DFT results

formula; symmetry; case; measured; method; remark; net spin moment [μB per atom]
CrGeTe2; -; (10-10)-oriented film, ~11 Å thick, indexed on the ordered crystal's axes, outermost Te replaced by S; -; PBE; -; 1.00
InCo; Pm-3m; -; -; vdW-DF-cx; -; 0.09
LiFe6Ge4; R-3m; -; -; PBE; -; 1.03
CdMnCl4; C2/m; -; -; LDA; -; 0.83
CsCl-type cobalt monosilicide; Pm-3m, no. 221; -; -; LDA; -; 0.15
B2 CoFe; Pm-3m; (110) surface, 16.1 Å film; -; PW91; -; 2.25
(11-20) Co2Rh surface; P-3m1, no. 164; 6.5 Å thick; -; PBE; -; 1.42
iron(II) chloride; P42/mnm, no. 136; -; FeCl2 (R-3m): saturation moment per atom = 1.467 μB (single crystal, in a saturating field, 4.2 K, saturation magnetisation above the metamagnetic transition); LDA; not the ground state; 1.33
(010) NiCoB surface; Ima2, no. 46; 7.4 Å thick; -; r2SCAN; -; 0.51
Ni3Pd; -; (110)-oriented film, around 8 Å thick, {111} surface in the parent cubic setting, substitutional In on the outermost Pd sites; -; PBEsol; -; 0.39
NiGaS2Cl2; -; sheet; -; HSE06; doubtful: a missing or small moment may come from starting with too little spin, or none; 0.00
(010) β-iron monoboride surface; -; 8.8 Å thick; -; rev-vdW-DF2; -; 0.58
(110) NiCuFe2 surface; P4/mmm, no. 123; 5.4 Å thick; -; PBE; -; 1.64
MoCoSi; F-43m; -; -; PBE; -; 0.26
(001) CrTi2N3 surface; Immm, no. 71; 8.8 Å thick; -; r2SCAN; -; 0.40
FeSc2S4; Fd-3m; -; -; PBEsol; -; 0.57
(100) PdCo3 surface; Imm2, no. 44; 6.4 Å thick; -; PBE; -; 1.47
CoFe4; I4/mmm, no. 139; -; -; r2SCAN+rVV10; -; 2.49
(111) Cu3Au-type MnPt3 surface; -; 11.3 Å thick; -; WC; -; 1.12
(100) FeNi3 surface; I4/mmm, no. 139; 3.5 Å thick; -; PBEsol; -; 1.28
CdI2-type vanadium ditelluride; -; ultrathin sheet, 1-layer-thick film; -; LDA; -; 0.22
SbTiO3; R3m; -; -; r2SCAN; -; 0.20
(010) VZrSe4 surface; Pc, no. 7; 19.0 Å thick; -; r2SCAN; -; 0.17
SnVS4; P2/m, no. 10; -; -; r2SCAN; -; 0.17